DFT results

According to GGA-PBE, CuInPCl (P-6m2) has a density of states within about 0.2 eV of the Fermi energy of 0.569 states/eV per atom and a mean magnitude of the group velocity on the Fermi surface of 4.388 10⁵ m/s. At the PW91 level, VMoZn₆ (P4/mmm, No. 123) ((100) biaxial strain, ε = +2.4%) shows a density of states within about 0.2 eV of the Fermi energy of 0.325 states/eV per atom. At the GGA-PBE level, Fe₄Co₃Ni (I4/mmm, No. 139) shows a density of states within about 0.2 eV of the Fermi energy of 1.047 states/eV per atom, a spin polarization ratio near the Fermi energy of -69.93 %, a VRH shear modulus G of 65.14 GPa, an E_Hill of 175.2 GPa, an elastic stiffness coefficient c11 of 323.6 GPa and an elastic stiffness coefficient c12 of 70.98 GPa. According to TPSS, Ti₃V₂N₅ (R3̄m, No. 166) (under 20 GPa pressure) (remark: doubtful) has a density of states within about 0.2 eV of the Fermi energy of 0.458 states/eV per atom. According to GGA-PBEsol, Au7Cu (C2/m) (+1% biaxial strain in the (100) plane) (remark: doubtful: the k-mesh, or the interpolation on it, may be too coarse) has a density of states within about 0.2 eV of the Fermi energy of 0.264 states/eV per atom. At the r2SCAN+rVV10 level, ZnGeN₂ (P6̄m2, No. 187) (in the unit cell of ZnSiN₂) shows a density of states within about 0.2 eV of the Fermi energy of 0.256 states/eV per atom and a mean magnitude of the group velocity on the Fermi surface of 4.415 10⁵ m/s. According to GGA-PBE, Ti2PdNiSi4 (Pm) has a density of states within about 0.2 eV of the Fermi energy of 0.443 states/eV per atom. At the GGA-PBE level, GeBiGaTe₄ (I4̄m2, No. 119) (in the unit cell of GeBiSbTe₄) (remark: doubtful) shows a density of states within about 0.2 eV of the Fermi energy of 0.436 states/eV per atom. According to r²SCAN, a sheet of NbS2 (on the lattice of NbSe2) has a density of states within about 0.2 eV of the Fermi energy of 1.089 states/eV per atom. According to r²SCAN, In₂GaTe₂Se (Immm, No. 71) (uniaxial strain ∥ [010]: +3%) has a density of states within about 0.2 eV of the Fermi energy of 0.340 states/eV per atom, a strain energy of 4.203 meV per atom and a uniaxial stress (+ tensile, − compressive) of 1.569 GPa. At the LDA level, CoTiF6 (Fm-3m) (remark: not the ground state) shows a density of states within about 0.2 eV of the Fermi energy of 0.794 states/eV per atom, a spin polarization ratio near the Fermi energy of -100 % and a max. atomic spin moment m_s of 2.780 μB. At the GGA-PBE level, CsTiICl₂ (P4/mmm, No. 123) (uniaxial strain ∥ [100]: -0.75%) shows a density of states within about 0.2 eV of the Fermi energy of 0.712 states/eV per atom, a spin polarization ratio near the Fermi energy of 100 % and a max. atomic spin moment m_s of 1.462 μB. According to LDA, GeTiCSn (Pmm2, No. 25) ((001) biaxial strain, ε = +0.5%) has a density of states within about 0.2 eV of the Fermi energy of 0.631 states/eV per atom. At the GGA-PBEsol level, Mn₄GaAlB₄ (C2/m, No. 12) shows a density of states within about 0.2 eV of the Fermi energy of 0.580 states/eV per atom, a spin polarization ratio near the Fermi energy of 35.02 % and a max. atomic spin moment m_s of 0.449 μB. At the PBE+D3(BJ) level, SnSSe (R3m) shows a density of states within about 0.2 eV of the Fermi energy of 0.316 states/eV per atom and a mean magnitude of the group velocity on the Fermi surface of 5.527 10⁵ m/s. At the LDA (VWN) level, HfTiSi2 (Pmc21) (+2.4% uniaxial strain along [100]) shows a density of states within about 0.2 eV of the Fermi energy of 0.267 states/eV per atom. According to GGA-PBEsol, Ca2TiNbO6 (P4/mmm) (on the lattice of Sr2TiNbO6) has a density of states within about 0.2 eV of the Fermi energy of 0.198 states/eV per atom. According to WC, Pd₂Ge (P6₃/mmc, No. 194) (under 4.5 GPa pressure) has a density of states within about 0.2 eV of the Fermi energy of 0.527 states/eV per atom. According to r²SCAN, WNbC₂ (R3̄m, No. 166) (in the unit cell of CrNbC₂) has a density of states within about 0.2 eV of the Fermi energy of 0.385 states/eV per atom and a mean magnitude of the group velocity on the Fermi surface of 7.438 10⁵ m/s. At the revTPSS level, Mn₂Se₃ (R3̄, No. 148) shows a density of states within about 0.2 eV of the Fermi energy of 0.596 states/eV per atom and a max. atomic spin moment m_s of 2.858 μB. At the MS2 level, TaSi₂C₃ (P3m1, No. 156) shows a density of states within about 0.2 eV of the Fermi energy of 0.320 states/eV per atom. At the SCAN level, ZrMoN₂ (P6̄m2, No. 187) shows a density of states within about 0.2 eV of the Fermi energy of 0.433 states/eV per atom and a mean magnitude of the group velocity on the Fermi surface of 2.646 10⁵ m/s. According to r²SCAN, Ag₃Ni₂In (P6̄m2, No. 187) ((0001) biaxial strain, ε = +2%) has a density of states within about 0.2 eV of the Fermi energy of 0.583 states/eV per atom and an average in-plane normal stress (+ tensile, − compressive) of 2.703 GPa. At the LDA (VWN) level, WP (P6₃/mmc, No. 194) (pressure: 2.5 GPa, input prototype: NiAs) shows a density of states within about 0.2 eV of the Fermi energy of 0.372 states/eV per atom and a mean magnitude of the group velocity on the Fermi surface of 6.897 10⁵ m/s. In experiments on Cr2As (P4/nmm), the ordered moment is 1.34 μB (for Cr, neutron diffraction). According to LDA, Cr₂As (P4/nmm, No. 129) (remark: doubtful) has a density of states within about 0.2 eV of the Fermi energy of 0.818 states/eV per atom, a spin polarization ratio near the Fermi energy of -35.17 % and a max. atomic spin moment m_s of 1.169 μB. At the GGA-PBE level, P3-NaVS₂ shows a density of states within about 0.2 eV of the Fermi energy of 1.064 states/eV per atom, a mean magnitude of the group velocity on the Fermi surface of 0.769 10⁵ m/s, a spin polarization ratio near the Fermi energy of 100 % and a max. atomic spin moment m_s of 1.791 μB. When MnAu2 (CaC2 type, I4/mmm) at ambient pressure is measured, the ordered moment is 3 μB (for Mn). According to LDA, MnAu₂ (I4/mmm, No. 139) (under 15 GPa pressure) has a density of states within about 0.2 eV of the Fermi energy of 0.319 states/eV per atom, a mean magnitude of the group velocity on the Fermi surface of 7.619 10⁵ m/s, a spin polarization ratio near the Fermi energy of -2.96 % and a max. atomic spin moment m_s of 3.641 μB. At the r²SCAN level, L21 Ni₂ScIn shows a density of states within about 0.2 eV of the Fermi energy of 0.603 states/eV per atom and a mean magnitude of the group velocity on the Fermi surface of 5.077 10⁵ m/s. According to vdW-DF2, HfZrTiN₃ (P3m1, No. 156) ((0001) biaxial strain, ε = -3%) (remark: doubtful: the k-mesh, or the interpolation on it, may be too coarse) has a density of states within about 0.2 eV of the Fermi energy of 0.338 states/eV per atom. At the r²SCAN level, LuAu₂In (Fm3̄m, No. 225) ((001) biaxial strain, ε = -3%) shows a density of states within about 0.2 eV of the Fermi energy of 0.359 states/eV per atom, a mean magnitude of the group velocity on the Fermi surface of 9.056 10⁵ m/s, a strain energy of 6.677 meV per atom and an average in-plane normal stress (+ tensile, − compressive) of -1.862 GPa. According to SCAN, CoPt2NiSi2 (R3m) (at 12 GPa) has a density of states within about 0.2 eV of the Fermi energy of 0.550 states/eV per atom. According to GGA-PBE, a 2D form of TaSe₂ (uniaxial strain of -2% in the sheet plane, transverse to the shortest primitive vector) has a density of states within about 0.2 eV of the Fermi energy of 0.792 states/eV per atom, a strain energy of 3.680 meV per atom and a 2D uniaxial stress σ (positive in tension) of -1.753 N/m.